DFT results

Within r2SCAN+rVV10, Cs4SiTe4 in P-43n is found to have an atomic volume of 47.5 Å3/atom. In the lab, it shows a volume of 47.64 Å³/atom (293 K, diffraction). Within PBE0, CsReO4 in R3 is found to have a calculated minimum direct band gap of 7.03 eV, a mass per unit volume of 4.43 g/cm³ and a decomposition energy (negative if stable) of 17 meV/atom. As measured, CsReO4 (orthorhombic H0_4, Pnma) has a density of 4.99 g/cm³. Within Ziman's formula (on r2SCAN's electron-phonon coupling, with PBEsol's spin-orbit correction), Cs3In6Sb2As4 in Immm (spin-orbit: if heavy) is found to have a (1/ρ)(dρ/dT) of the phonon-limited resistivity at 300 K in r2SCAN with any SOC correction of 0.341 % per K. Within r2SCAN+rVV10, K3InSn in Cmc21 is found to have a G-modulus of 6 GPa and a Young's modulus E of 16 GPa.